DFT results

Zr₅Te₂Se₂ [C2/m], (100) biaxial strain, ε = -1% by PBE → electronic DOS in a window of about ±0.2 eV centered on the Fermi energy 0.628 states/eV per atom, total energy per atom referenced to zero strain 1.690 meV/atom, mean biaxial stress (tension positive) -1.175 GPa
vacancy-ordered double perovskite Cs₂TeCl₆ [Fm-3m] by PBEsol (remark: without LO-TO splitting) → highest optical phonon frequency at Γ 280 1/cm; vs observed: highest zone-centre phonon 286 cm⁻¹ (powder, Raman)
ZnF₂ [Fm-3m], at p = 2.5 GPa by PET-OMAD-S (machine-learned potential) → enthalpy referenced to the rutile-type (P4₂/mnm) polymorph 103.3 meV/atom
IrSi [P2₁3] by MS2 → computed band-gap energy 0.00 eV
In2AlSb3 [Imm2] by r²SCAN → atomic volume 33.1 Å³/atom
CaCoO2 [P4/mmm] by MACE-MPA-0 (machine-learned potential) → atomic volume 12.3 Å³/atom
MgGeO₃ [R32], (11-20) biaxial strain, ε = -0.8% by PBE → atomic volume 9.9 Å³/atom; vs observed: unstrained MgGeO3 (C2/c): volume 10.88 Å³/atom (293 K, diffraction)
α-GeTe by CHGNet 0.3.0 (machine-learned potential) → atomic volume 27.2 Å³/atom; vs observed: GeTe (Fm-3m): volume 27.27 Å³/atom (diffraction)
SrPbO₂ [P4/mmm] by PBEsol → crystal density 7.926 g/cm^3, avg. NN distance rNN 2.567 Å, a-axis lattice constant 3.652 Å, c-axis length 5.133 Å, mean distance between the lead site and the 6 closest atoms 2.577 Å
B1 ZnS by SCAN → atomic volume 16.2 Å³/atom; vs observed: ZnS (4-layer polytype, P63mc): volume 19.81 Å³/atom (diffraction)
ZrPtSi₂ [Pmc2₁], under uniaxial strain of -2% in the [010] direction by PBEsol → maximum first-shell bond length around silicon 3.087 Å, mean ε_trans 0.979 %
LaCo₄Ni₃O₁₂ [Im-3] by PBE+U → a-axis lattice constant 7.327 Å